TiO<sub>2</sub>(H) by r2SCAN meta-GGA → volume per atom 13 A^3/atom [lab value: TiO2 (P42/mnm): volume 10.39 Å³/atom (diffraction)]
thallium oxide (Tl<sub>2</sub>O) (P-3m1) by rev-vdW-DF2 → volume per atom 24 A^3/atom [lab value: Tl2O (R-3m): volume 22.51 Å³/atom (diffraction)]
orthorhombic antiperovskite Ba<sub>3</sub>GeO by r2SCAN meta-GGA → volume per atom 31 A^3/atom
As1 P2 Ru3 Ti3 (P-6) by r2SCAN+rVV10 → volume per atom 14 A^3/atom
F5 Ga3 O8 Se2 (C2/c) by HSE06 hybrid DFT → volume per atom 13 A^3/atom
InSi2P (Pnnm) by r2SCAN+rVV10 → volume per atom 23 A^3/atom
ordered Mg<sub>0.5</sub>Zn<sub>0.5</sub>Te (R3m) by r2SCAN+rVV10 → volume per atom 31 A^3/atom
Bi8 Co9 Cu1 Sn2 Zr10 (P-4) by r2SCAN meta-GGA → volume per atom 20 A^3/atom